When SnHf2Pb3O9 [Pm] is calculated with rSCAN, the volume is 14.0 Å^3/atom.

When Mg2PCl [R3m] is calculated with DFT-PBEsol, the volume is 24.8 Å^3/atom.

We ran r2SCAN+rVV10 on 2H-WSe2 [P6_3/mmc] (+3.6% biaxial strain in the (0001) plane) and found that its volume is 21.9 Å^3/atom. As measured, unstrained WSe2 (P63/mmc) has a volume of 20.26 Å³/atom (diffraction).

We ran DFT (r2SCAN) on GeC2O6 [C222] and found that its volume is 10.5 Å^3/atom.

We ran DFT (r2SCAN) on InPd2Sr2 [C2/c] and found that its volume is 25.7 Å^3/atom. Measurements on it find a volume of 25.54 Å³/atom (diffraction).

We ran rigid-ion Morse (force field) on SnSi2O6 [C2/c] (-1% biaxial strain in the (100) plane) and found that its volume is 12.1 Å^3/atom.

We ran DFT (LDA) on In3As2Sb [I-4m2] and found that its volume is 29.2 Å^3/atom.

We ran DFT-PBEsol on alpha-Fe and found that its volume is 10.8 Å^3/atom. Measurements on Fe (Im-3m) find a volume of 11.77 Å³/atom (300 K, diffraction).

When TaN [I4_1md] (-0.5% biaxial strain in the (110) plane) is calculated with PET-OMat-S (machine-learned potential), the volume is 10.9 Å^3/atom. In experiments on unstrained TaN (P6/mmm), the volume is 11.28 Å³/atom (diffraction).

When SnPbO3 [Pm-3m] (at 20 GPa) is calculated with DFT (r2SCAN), the volume is 12.3 Å^3/atom. Experiment gives SnPbO3 (Fd-3m) at ambient pressure a volume of 15.39 Å³/atom (diffraction).

We ran PBE+D3 on MgZn2O3 [P3m1] (P3m1 order with 17% unlike pairs) and found that its volume is 12.1 Å^3/atom.

When AlGaNP [P3m1] is calculated with DFT-PBEsol, the volume is 15.4 Å^3/atom.

When Nb2Ta3TiC3 [Cm] (-1% biaxial strain in the (001) plane) is calculated with DFT-PBEsol, the volume is 13.3 Å^3/atom.

We ran PET-OMat-S (machine-learned potential) on HgMnSSe [Cm] (+1.5% biaxial strain in the (001) plane) (remark: doubtful) and found that its volume is 26.8 Å^3/atom.

When Hg6S5Te [P3m1] is calculated with PET-OMat-S (machine-learned potential), the volume is 28.5 Å^3/atom.

When CdHgTe2 [R3m] is calculated with PBE+D3(BJ), the volume is 34.9 Å^3/atom.

When pyrite-type SiP2 [Pa-3] is calculated with revTPSS, the volume is 15.4 Å^3/atom. Experimentally, it has a volume of 15.28 Å³/atom (diffraction).

When Zr2Pb3Se7 [I4/mmm] is calculated with PET-OMat-S (machine-learned potential), the volume is 29.0 Å^3/atom.

When InP [P-6m2] is calculated with GFN1-xTB (tight binding), the volume is 20.7 Å^3/atom. When InP (F-43m) is measured, the volume is 25.41 Å³/atom (diffraction).

When Mg3Sb2 [P-3m1] is calculated with DFT-PBE, the volume is 27.0 Å^3/atom. When Mg3Sb2 (P-3m1) is measured, the volume is 26.18 Å³/atom (diffraction).

When rhombohedral KIO3 [R3m] (started as R3) is calculated with DFT-PBE, the volume is 18.8 Å^3/atom. Experimentally, KIO3 (P1) has a volume of 17.76 Å³/atom (diffraction).

We ran MEAM (force field) on Ni2FeMn [P4/mmm] (-3% biaxial strain in the (001) plane) and found that its volume is 11.3 Å^3/atom.

We ran DFT-PBEsol on In3AlPSb3 [R3m] and found that its volume is 30.6 Å^3/atom.

We ran DFT (r2SCAN) on TiSnO4 [F-43m] and found that its volume is 26.4 Å^3/atom.